DFT results

1. beta-TaNO (space group P2_1/c), (0 1 0) surface plane, t_film = 10.1 Å: HSE06@PBE electron affinity 2.24 eV
2. GaNO4 (space group I-4), (1 0 0) surface plane, t_film = 4.5 Å: DFT (LDA) (remark: doubtful: it includes the strain energy of another functional's geometry) surface energy -0.35 J/m2
3. MnP-type VAs, (0 0 1) surface plane, t_film = 9.4 Å: DFT (PBEsol) (remark: doubtful: it includes the strain energy of another functional's geometry) surface energy 1.99 J/m2
4. MnPtSb (space group F-43m), (110) surface, 4.4 Å film: DFT (PBE) magnetic moment 1.38 μB/atom
5. C49-TiSi2, (1 0 0) surface plane, t_film = 5.3 Å: DFT (r2SCAN) density of states within about 0.2 eV of the Fermi level 0.843 states/eV per atom
6. Cd2SeTe (space group P-4m2), Cd_Te^{0}, 32-atom supercell, referenced to the pure elements: DFT (LDA) (remark: doubtful: it includes the strain energy of another functional's geometry) formation energy 2.43 eV
7. ScCd3 (space group P63/mmc): DFT (PBEsol) volume 20.5 Å³/atom [expt.: volume = 21.05 Å³/atom (diffraction)]
8. Li2TaNbO6 (space group R3): DFT (PBEsol) (remark: doubtful: it includes the strain energy of another functional's geometry) formation energy -2.65 eV/atom
9. YCI, Lu substituting for Y in a sheet, 1 in 8: DFT (PBE) density of states within about 0.4 eV of the Fermi level 0.262 states/eV per atom
10. thortveitite-type In2Ge2O7 (space group C2/m), (110) surface, 15.7 Å film: DFT (PBEsol) surface energy 0.94 J/m2
11. YBiI6 (space group R3), nanosheet, 1 layer thick: HSE06@PBE ionization potential 7.07 eV
12. InGa2Al5N8 (space group P-42m), Cd_Al (site 2 of 2), substituted fraction x = 1/10: DFT (PBE) lattice constant a 4.546 Å, lattice constant c 9.174 Å, mean distance from the doped site to its 4 nearest neighbours 2.183 Å, change in volume per atom 2.914 %